Formula; Space group; Case; Method; Calculated energy band gap [eV]; observed
orthorhombic Lu2S3 (lutetium sulfide); Pnma, No. 62; under uniaxial strain of +2% in the [001] direction; r2SCAN; 1.06; unstrained Lu2S3 (R-3c): band gap 3.2 eV
orthorhombic LiO3 (lithium oxide); Imm2, No. 44; shear strain of +2.4% between the [010] and [100] directions; vdW-DF-cx; 0.00; -
orthorhombic W-Mo-Co compound W2MoCo3; Pmm2, No. 25; P = 6 GPa; HSE06; 0.00; -
Rb2SrSn2S4; C2/m; -; evGW@r²SCAN; 2.00; -
8H-ZnS; -; input structure in space group P63mc; GW (G0W0@HSE06); 3.76; band gap 3.83 eV (8H)
rhombohedral CuScSeTe; R3m, No. 160; cell parameters taken from CuGaSeTe; PBEsol; 0.00; -
tetragonal Ga2S3 (gallium sulfide); I41md, No. 109; [001] axis strained by +2%, remaining dimensions unchanged; mTASK; 4.14; unstrained Ga2S3 (Cc): band gap 2.8 eV
tetragonal PbO (lead oxide); P4/nmm, No. 129; -; rev-vdW-DF2; 1.65; band gap 1.9 eV (tetragonal alpha-PbO, optical measurement)